At the r²SCAN level, monoclinic LiHCO3 in C2 shows a volume per atom of 10 Å^3/atom.
According to r2SCAN+rVV10, RbI2 in P21/c has a volume per atom of 49 Å^3/atom.
According to r²SCAN, monoclinic Ba3Ca2Si2N6 in C2/c has a volume per atom of 17 Å^3/atom.
According to r2SCAN+rVV10, rhombohedral AgBiTe2 in R-3m has a volume per atom of 29 Å^3/atom. When AgBiTe2 (P-3m1) is measured, the volume is 29.89 Å³/atom (diffraction).
According to r²SCAN, tetragonal HfV2 in I41/amd (spin-unpolarized) has a volume per atom of 16 Å^3/atom. In experiments on HfV2 (Fd-3m), the volume is 16.87 Å³/atom (diffraction).
At the r2SCAN+rVV10 level, ottemannite Sn2S3 shows a volume per atom of 24 Å^3/atom. As measured, it has a volume of 23.28 Å³/atom (diffraction).
At the r2SCAN+rVV10 level, monoclinic CoSn17Se35Br in Cm shows a volume per atom of 26 Å^3/atom.
According to r²SCAN, CsAsO2 in Pbcm has a volume per atom of 23 Å^3/atom.
According to r2SCAN+rVV10, tetragonal Tl2AgTaTe4 in I-42m has a volume per atom of 32 Å^3/atom.
According to HSE06+D3, CdGa2S4 in P-42m has a volume per atom of 22 Å^3/atom. When CdGa2S4 (I-4) is measured, the volume is 22.37 Å³/atom (diffraction).
According to r²SCAN, cubic Ba2YAsO6 in Fm-3m has a volume per atom of 14 Å^3/atom.
At the PBEsol level, cubic ZnIr2Se4 in Fd-3m shows a volume per atom of 20 Å^3/atom.
According to r²SCAN, α-Pb3V2O8 has a volume per atom of 15 Å^3/atom. Experimentally, Pb3V2O8 (R-3m) has a volume of 16.27 Å³/atom (diffraction).
At the r²SCAN level, hexagonal Lu2O2S in P63/mmc shows a volume per atom of 15 Å^3/atom.
At the r2SCAN+D4 level, HfNI in R-3m shows a volume per atom of 21 Å^3/atom.
According to r²SCAN, rhombohedral PrWN3 in R3c has a volume per atom of 13 Å^3/atom.